Simulation summary

ZrTa3C4 (space group I4/mmm)
functional: hybrid DFT (HSE06)
E_f: -0.82 eV per atom

AlAgTe2 (space group Pmn2_1), +1.6% (100) biaxial strain, out-of-plane dimension fixed
functional: DFT (PBEsol)
calculated Eg: 0.00 eV
observed: unstrained AlAgTe2 (chalcopyrite, I-42d): band gap = 2.2 eV

Na2GeBr4 (space group Cmmm)
functional: PET-OMat-S (machine-learned potential)
E_f: -1.28 eV per atom

PdNiInSn (space group F-43m)
functional: rev-vdW-DF2
DOS within ~0.2 eV of EF: 0.350 states/eV per atom
mean magnitude of the group velocity on the Fermi surface: 7.691 10⁵ m/s

Cu2ScCaGe2 (space group P-3m1)
functional: DFT-LDA
remark: without LO-TO splitting
maximum zone-center phonon frequency (no LO-TO splitting): 257 cm⁻¹

GaBiF6 (space group R-3), +1% (11-20) biaxial strain, out-of-plane dimension fixed
functional: PBE0+SOC
calculated lowest direct bandgap: 6.735 eV

half-Heusler PtMgSb (space group F-43m), ε_biax = +1% in the (110) plane
functional: WC
cell volume per atom: 21.2 A^3/atom

MnTe (space group Cmc2_1), under uniaxial strain of +2.4% in the [100] direction
functional: hybrid DFT (HSE06)
magnetization M: 0.00 μB/atom

gamma-InSe (space group R3m), under uniaxial strain of -3% in the [1-100] direction
functional: r2SCAN+D3(BJ)
remark: without LO-TO splitting
maximum zone-center phonon frequency (no LO-TO splitting): 232 cm⁻¹
observed: unstrained InSe (gamma (layered), R3m): highest zone-centre phonon = 227 cm⁻¹ (Raman)

VB2 (space group R-3m), under uniaxial strain of +1.6% in the [0001] direction, other dimensions fixed
functional: hybrid DFT (HSE06)
DOS within ~0.2 eV of EF: 0.142 states/eV per atom
strain energy Es: 4.079 meV/atom
axial stress under uniaxial loading (tensile positive): 9.883 GPa

Al3Nb2Hf2 (space group P6/mmm), using the Hf2Zr2Al3 cell parameters
functional: hybrid DFT (HSE06)
calculated Eg: 0.00 eV

Zn5Au (space group P-62m), under 2.5 GPa pressure
functional: TM
DOS within ~0.2 eV of EF: 0.157 states/eV per atom